Calculated properties

compound & symmetry & system & functional & result & lab value \\
\hline
CuGe$_{2}$SnO$_{5}$ & P3m1 & - & rev-vdW-DF2 & DOS within ~0.2 eV of E$_{F}$ 0.246 states/eV per atom; spin polarization near E$_{F}$ -32.31 %; largest local spin magnetic moment μ$_{spin}$ 0.133 μ_B & - \\
AlGa$_{3}$Sc$_{4}$N$_{8}$ & Pm & - & PET-OMAD-S (machine-learned potential) & Hill shear modulus 43.73 GPa; Young's modulus (Voigt–Reuss–Hill average) 117.8 GPa; ν$_{VRH}$ 0.347; speed of sound (longitudinal, polycrystalline) 6.508 km s⁻¹; transverse sound velocity v$_{t}$ of the polycrystalline aggregate 3.148 km s⁻¹; elastic-constant Debye temperature T$_{D}$ 454.9 K & - \\
Cu$_{3}$PS$_{4}$ (copper(I) tetrathiophosphate) & Pm & (001)-plane biaxial strain: -0.8% & r²SCAN & atomic volume 17.3 Å3/atom & unstrained Cu3PS4 (Pmn21): volume 17.52 Å³/atom (diffraction) \\
SnAg$_{3}$ & Pm$\bar{3}$m & - & PET-OMAD-S (machine-learned potential) & Hill shear modulus 22.99 GPa; Young's modulus (Voigt–Reuss–Hill average) 64.45 GPa; C$_{11}$ 131.4 GPa; C$_{12}$ 98.08 GPa; C$_{44}$ 28.50 GPa; ν$_{VRH}$ 0.402 & SnAg3 (Pmmn): Young's modulus 75 GPa (nanoindentation) \\
K$_{2}$ClI & P4/mmm & pressurized to 1 GPa & WC & calculated lowest direct band-gap energy E$_{dir}$ 3.614 eV & - \\
WZrN$_{2}$ & R$\bar{3}$m & - & GGA-PBE & DOS within ~0.2 eV of E$_{F}$ 0.487 states/eV per atom; mean carrier speed at the Fermi energy 6.030 10⁵ m/s & - \\
HgNa$_{2}$O$_{2}$ & I4/mmm & (001)-plane biaxial strain: +1.6% & GGA-PBE & static dielectric constant ε$_{0}$ 7.7 & - \\
AgK$_{2}$Sb & Cmcm & - & PET-OMAD-S (machine-learned potential) & lowest optical phonon frequency at Γ (imaginary shown as negative) 52.61 1/cm & - \\
NiZnO$_{2}$ & R$\bar{3}$m & - & GGA-PBE & crystallographic density D$_{x}$ 6.657 g/cm3; avg. NN distance r$_{NN}$ 2.128 Å; a 3.025 Å; c 14.74 Å; average distance from the Zn site to its 6 nearest neighbors 2.149 Å & - \\
NbTiGe$_{2}$Si$_{2}$ & C2 & - & GGA-PBE & atomic volume 15.4 Å3/atom & - \\
2H-CuInO2 & P63/mmc & -1.2% biaxial strain in the (0001) plane & r2SCAN+rVV10 & strain energy per atom 2.549 meV per atom; direction-averaged in-plane stress σ$_{ip}$ (positive for tension) -2.555 GPa & - \\
GaVLi$_{2}$O$_{4}$ & P2/m & at the lattice parameters of Li$_{2}$VAlO$_{4}$ & GGA-PBEsol & net magnetization 0.25 μ_B/atom & - \\
L12 trinickel silicide & - & at the lattice parameters of Ni$_{3}$Ge & DFT-LDA & largest local spin magnetic moment μ$_{spin}$ 0.000 μ_B; ν$_{VRH}$ 0.283; speed of sound (longitudinal, polycrystalline) 6.586 km s⁻¹; transverse sound velocity v$_{t}$ of the polycrystalline aggregate 3.620 km s⁻¹; elastic-constant Debye temperature T$_{D}$ 547.0 K & - \\
NiAl & C2/m & -1% biaxial strain in the (010) plane & DFT-LDA & atomic volume 11.7 Å3/atom & unstrained NiAl (Pm-3m): volume 11.96 Å³/atom (diffraction) \\
BiCoO$_{3}$ (bismuth cobaltate) & R3c & (0001)-plane biaxial strain: -2% & GGA-PBEsol & ε$_{zz}$ (z normal to the (0001) plane) 2.325 % & - \\
GaAlO$_{3}$ & R32 & - & GGA-PBEsol & calculated lowest direct band-gap energy E$_{dir}$ 4.157 eV & GaAlO3 (alloy, R-3c): band gap 6.45 eV (film, XPS energy-loss onset) \\